Simulation summary

| crystal | symmetry | system | functional | result | observed |
|---|---|---|---|---|---|
| beta′-AuZn | - | - | DFT (PBEsol) | D(E) averaged from about 0.2 eV below to about 0.2 eV above EF 0.233 states/eV per atom; mean carrier speed at the Fermi energy 15.22 10⁵ m/s; Voigt–Reuss–Hill shear modulus 24.02 GPa; modulus of elasticity (Hill average) 68.24 GPa; elastic constant C11 149.7 GPa; elastic constant C12 139.4 GPa | C11 147.4 GPa (single crystal, experiment), C12 126.3 GPa (single crystal, ultrasonic pulse echo) |
| gamma-titanium monohydride | P42/mmc, #131 | P = 7.5 GPa | MS2 | D(E) averaged from about 0.2 eV below to about 0.2 eV above EF 0.473 states/eV per atom; mean carrier speed at the Fermi energy 2.902 10⁵ m/s | - |
| Mg3Pt3As4 (magnesium platinum arsenide) | P-43m, #215 | - | DFT (PBEsol) | D(E) averaged from about 0.2 eV below to about 0.2 eV above EF 0.521 states/eV per atom | - |
| tetragonal NbRu | - | - | DFT (r2SCAN) | D(E) averaged from about 0.2 eV below to about 0.2 eV above EF 1.115 states/eV per atom; mean carrier speed at the Fermi energy 4.797 10⁵ m/s; Voigt–Reuss–Hill shear modulus 60.31 GPa; modulus of elasticity (Hill average) 167.5 GPa; elastic constant C11 346.9 GPa; elastic constant C12 205.5 GPa | - |
| TiWRuAl2 | I4mm | - | LAK | D(E) averaged from about 0.2 eV below to about 0.2 eV above EF 0.627 states/eV per atom | - |
| Ta3Nb3Si2 | R32 | - | DFT (PBEsol) | D(E) averaged from about 0.2 eV below to about 0.2 eV above EF 1.139 states/eV per atom | - |
| 1T-platinum ditelluride | - | biaxially strained by +1% in the (10-10) plane | r²SCAN+rVV10 | D(E) averaged from about 0.2 eV below to about 0.2 eV above EF 0.402 states/eV per atom | - |
| Sn2GeSi2 | Imm2 | - | DFT-LDA | D(E) averaged from about 0.2 eV below to about 0.2 eV above EF 0.043 states/eV per atom | - |